When cubic ordered Ba<sub>0.5</sub>Ca<sub>0.5</sub>Sc<sub>2</sub>O<sub>4</sub> (F-43m) is calculated with evGW0@r2SCAN, the calculated minimum direct energy gap is 6.418 eV.

We ran DFT-PBEsol on monoclinic cadmium zirconium oxide Cd<sub>2</sub>Zr<sub>3</sub>O<sub>8</sub> (C2/m) ((010) in-plane biaxial strain of +0.5%) and found that its calculated minimum direct energy gap is 3.296 eV.

We ran hybrid DFT (HSE06) on tetragonal PbSiP<sub>2</sub> (I-42d) and found that its calculated minimum direct energy gap is 0.799 eV.

When tetragonal ordered CaSrSi<sub>0.5</sub>Ge<sub>0.5</sub> (P-4m2) is calculated with HSE12s, the calculated minimum direct energy gap is 0.800 eV.

When hexagonal strontium nickelate ((11-20) in-plane biaxial strain of +2.4%) is calculated with hybrid DFT (HSE06), the calculated minimum direct energy gap is 3.214 eV, the strain energy is 10.26 meV atom⁻¹ and the mean in-plane stress (negative in compression) is 5.545 GPa.

When cubic PbO (lead(II) oxide) (F-43m) is calculated with hybrid DFT (HSE06), the calculated minimum direct energy gap is 1.233 eV. Measurements on PbO (P4/nmm) find a smallest direct gap of 2.84 eV (300 K, optical absorption).

When hexagonal lithium niobium vanadium selenide Li<sub>2</sub>NbVSe<sub>4</sub> (P-6m2) is calculated with hybrid DFT (HSE06), the calculated minimum direct energy gap is 0.645 eV and the hole conductivity effective mass (directional harmonic mean) is 0.903 m0.

We ran hybrid DFT (HSE06) on ZnHgSe2 (P21/m) (on the lattice of ZnHgS2) and found that its calculated minimum direct energy gap is 1.058 eV.

When stannite Cu<sub>2</sub>CdSiTe<sub>4</sub> (under biaxial strain of -4.5% in the (100) plane, other dimensions fixed) is calculated with DFT (LDA), the calculated minimum direct energy gap is 0.653 eV.

When orthorhombic Ga<sub>4</sub>BPAs<sub>4</sub> (Imm2) ((100) in-plane biaxial strain of +2%) is calculated with hybrid DFT (HSE06), the calculated minimum direct energy gap is 1.025 eV, the strain energy is 9.560 meV atom⁻¹ and the mean in-plane stress (negative in compression) is 3.688 GPa.

When Mg7Se5Te2 (R3m) is calculated with PBEsol+D3, the calculated minimum direct energy gap is 1.606 eV.

We ran HSE12s on Ba4CuAuBi2 (P4/mmm) and found that its calculated minimum direct energy gap is 0.845 eV and its hole conductivity effective mass (directional harmonic mean) is 0.143 m0.

When SO3 (P21/c) (+3% biaxial strain in the (001) plane) is calculated with HSE06+D3(BJ), the calculated minimum direct energy gap is 7.467 eV and the 50th-percentile optical transition energy is 13.09 eV.

We ran hybrid DFT (HSE06) on Y2SiCrO8 (I-4) and found that its calculated minimum direct energy gap is 2.334 eV and its hole conductivity effective mass (directional harmonic mean) is 3.763 m0.

We ran DFT (r2SCAN) on rhombohedral HgPb<sub>3</sub>S<sub>3</sub>Se (R3m) and found that its calculated minimum direct energy gap is 0.863 eV.

When monoclinic C<sub>32</sub>H<sub>16</sub>O<sub>6</sub> (P2<sub>1</sub>/c) (at 3 GPa) is calculated with r2SCAN+rVV10, the calculated minimum direct energy gap is 0.807 eV.

We ran hybrid DFT (HSE06) on trigonal lead beryllium zinc sulfide PbBeZn<sub>2</sub>S<sub>4</sub> (P3m1) (keeping the PbBeZn<sub>2</sub>Se<sub>4</sub> lattice) and found that its calculated minimum direct energy gap is 1.679 eV and its hole conductivity effective mass (directional harmonic mean) is 0.542 m0.

We ran rev-vdW-DF2 on orthorhombic ordered Ge<sub>0.25</sub>Si<sub>0.75</sub> (Pmmn) and found that its calculated minimum direct energy gap is 0.679 eV.

We ran r2SCANh on orthorhombic tin selenide (Pnma) (ε = +1.5% along [001], all other strain components zero) and found that its calculated minimum direct energy gap is 1.632 eV. Experimentally, unstrained SnSe (orthorhombic, Pnma) has a smallest direct gap of 1.2 eV (300 K).

We ran DFT (r2SCAN) on Cd7ZnSeTe7 (R3m) (-2% biaxial strain in the (0001) plane) and found that its calculated minimum direct energy gap is 0.824 eV.

When tetragonal sodium strontium cadmium antimonide Na<sub>2</sub>SrCdSb<sub>2</sub> (P-4m2) is calculated with LDA (VWN), the calculated minimum direct energy gap is 0.269 eV.

When trigonal Rb<sub>3</sub>Na<sub>3</sub>Cd<sub>6</sub>AsP<sub>5</sub> (P31m) is calculated with DFT (r2SCAN), the calculated minimum direct energy gap is 0.675 eV.

When trigonal ScCsTe<sub>2</sub>O<sub>8</sub> (P-3m1) is calculated with DFT-PBEsol, the calculated minimum direct energy gap is 2.583 eV.

We ran HSE06+D3 on C2H8FNOGe (P-1) (at 4.5 GPa) and found that its calculated minimum direct energy gap is 6.130 eV.

We ran r2SCAN+rVV10+SOC on monoclinic Ge<sub>2</sub>H<sub>7</sub>NS (Cc) and found that its calculated minimum direct energy gap is 3.241 eV.

When CaAg2S2 (P-3m1) is calculated with GW (G₀W₀@HSE06), the calculated minimum direct energy gap is 2.116 eV and the 50th-percentile optical transition energy is 6.702 eV.

When monoclinic Bi<sub>3</sub>SbSe<sub>2</sub>Te<sub>4</sub> (Pm) ((010) in-plane biaxial strain of +1%) is calculated with HSE06+D3, the calculated minimum direct energy gap is 0.650 eV.

We ran DD-r2SCANH on monoclinic C<sub>6</sub>H<sub>4</sub>ClNO (P2<sub>1</sub>) and found that its calculated minimum direct energy gap is 3.431 eV.

We ran HSE06+D3(BJ) on C3H20Cl2N2O5Pt (P-1) (at 1.5 GPa) and found that its calculated minimum direct energy gap is 3.785 eV.

We ran DSH on monoclinic InGa<sub>5</sub>P<sub>2</sub>As<sub>4</sub> (Pm) ((001) in-plane biaxial strain of +1.2%) and found that its calculated minimum direct energy gap is 1.365 eV.

We ran hybrid DFT (HSE06) on Bi2O2Te (I4/mmm) (-0.5% uniaxial strain along [110]) and found that its calculated minimum direct energy gap is 1.732 eV.

When ZnGaAlS4 (I-4) (-2.4% biaxial strain in the (001) plane) is calculated with DFT (r2SCAN), the calculated minimum direct energy gap is 3.528 eV.